DFT results

compound; symmetry; case; experimental value; functional; remark; result
HfSTe; -; ultrathin sheet; -; PET-MAD-S 1.6+D3(BJ) (machine-learned potential); without LO-TO splitting; highest zone-center phonon 305 cm⁻¹
CdZnSe2; P3m1; -; -; Stillinger-Weber (force field); -; "shear modulus (Hill average) 30.02 GPa; Young's modulus (Hill average) 77.23 GPa; elastic constant C11 112.2 GPa; elastic constant C12 43.30 GPa; elastic constant C13 34.57 GPa; elastic constant C33 95.83 GPa"
Ta4V2C3N3; P-62m, #189; -; -; WC; -; density of states within about 0.4 eV of the Fermi level 0.551 states/eV per atom
Cs2NiF6; Fm-3m, #225; -; -; DFT-HSE06; -; theoretical band gap 4.26 eV
LuFeTe3; Pm-3m; -; -; AM05; doubtful; magnetic moment 0.58 μB per atom
WC-type NbN; -; sheared by +2.4% between the [1-100] and [11-20] axes; -; DFT-PBEsol; -; "mean distance to the nearest neighbour 2.206 Å; shortest distance from N to its first shell of neighbours 2.206 Å; longest distance from N to its first shell of neighbours 2.225 Å"
ScSbSe2Te; -; sheet; -; MS2; doubtful; ionization energy 4.72 eV
Ga2AlN3; Imm2, #44; ε_[010] = +2%, uniaxial; -; DFT-r2SCAN; without LO-TO splitting; highest zone-center phonon 697 cm⁻¹
YAlO3; R32; +1.2% uniaxial strain along [1-100]; -; MACE-MPA-0 (machine-learned potential); without LO-TO splitting; highest zone-center phonon 673 cm⁻¹
Mo4Cr2CN5; P3m1, #156; -3.6% biaxial strain parallel to (0001); -; DFT-r2SCAN; -; density of states within about 0.4 eV of the Fermi level 0.484 states/eV per atom
MgO; Fm-3m, #225; ε_[110] = -0.75%, uniaxial; "unstrained MgO (Fm-3m): refractive index = 1.74 (at 589 nm); unstrained MgO (NaCl type, Fm-3m): electronic permittivity = 2.95 (infrared reflectivity oscillator fit)"; DFT-PBE; -; "lowest optical phonon at the zone centre (negative if imaginary) 363.4 cm⁻¹; mean electronic relative permittivity 3.157; long-wavelength refractive index (mean over directions) 1.777"
Pd3Nb2Se8; Pbam, #55; -; -; DFT-PBEsol; doubtful; hole mass (harmonic mean over directions) 0.829 m_e
WPt3Te8; Imm2, #44; -; -; rev-vdW-DF2; -; density of states within about 0.4 eV of the Fermi level 0.613 states/eV per atom
Cu2Mn3NbO8; P63mc, #186; -; -; PBE+U; -; "lattice constant a 6.094 Å; lattice constant c 10.01 Å"
Fe; Fm-3m, #225; -; "a = 3.59 Å (γ, fcc); Fe (α (bcc), Im-3m): density = 7.85 g/cm³"; DFT-r2SCAN; doubtful; "density 9.332 g/cm³; mean distance to the nearest neighbour 2.413 Å; lattice constant a 3.413 Å; mean distance from the Fe site to its 12 nearest neighbours 2.413 Å"
rock-salt VC; Fm-3m, #225; at a pressure of 3 GPa; VC (Fm-3m) at ambient pressure: shear modulus = 159 GPa, Young's modulus = 430 GPa (polycrystal, ultrasonic), Poisson's ratio = 0.22 (298 K); PET-OMAD-S (machine-learned potential); -; "shear modulus (Hill average) 183.8 GPa; Young's modulus (Hill average) 458.9 GPa; elastic constant C11 623.4 GPa; elastic constant C12 143.9 GPa; elastic constant C44 153.7 GPa; Poisson's ratio (Hill average) 0.248"
CSi3; P-4m2; -; -; DFT-PBEsol; -; "density 2.741 g/cm³; mean distance to the nearest neighbour 2.052 Å; lattice constant a 3.412 Å; lattice constant c 5.009 Å; mean distance from the C site to its 4 nearest neighbours 1.978 Å"
PtS; P42/mmc, #131; -3% biaxial strain parallel to (100); -; MACE-MPA-0 (machine-learned potential); -; "energy relative to the unstrained cell 27.91 meV/atom; mean in-plane stress, positive in tension -8.128 GPa"
ordered Hf0.5Zr0.5S2; -; ultrathin sheet, biaxial strain ε_∥ = -1.5%; -; PW91; -; electron affinity 5.35 eV
ordered GaSb0.25P0.75; P-43m, #215; -; -; DFT-PBE; -; formation energy -0.30 eV per atom
Na4MgAu; I422, #97; +3% biaxial strain parallel to (110); -; DFT-PBEsol; -; volume 28.7 Å³ per atom
Pb3Se2Te; Immm, #71; -; -; DFT-PBEsol; -; volume 30.1 Å³ per atom
ZrMo2O8; -; ultrathin sheet, biaxial strain ε_∥ = +1%; -; LAK; -; electron affinity 5.39 eV
RbCdF3; Pm-3m; on the lattice of RbMnF3; "unstrained RbCdF3 (cubic perovskite, Pm-3m): Poisson's ratio = 0.316 (298 K, Hill average of single-crystal elastic constants, ultrasonic pulse), longitudinal speed of sound = 4.387 km/s (298 K, Hill average of single-crystal elastic constants, ultrasonic pulse), transverse speed of sound = 2.274 km/s (298 K, Hill average of single-crystal elastic constants, ultrasonic pulse); unstrained RbCdF3 (perovskite (cubic), Pm-3m): Debye temperature = 294.5 K (298 K, from elastic constants, from room-temperature elastic constants, Hill average)"; SevenNet-0 (machine-learned potential); -; "Poisson's ratio (Hill average) 0.378; longitudinal speed of sound in a polycrystal 5.083 km/s; transverse speed of sound in a polycrystal 2.255 km/s; elastic Debye temperature 300.0 K"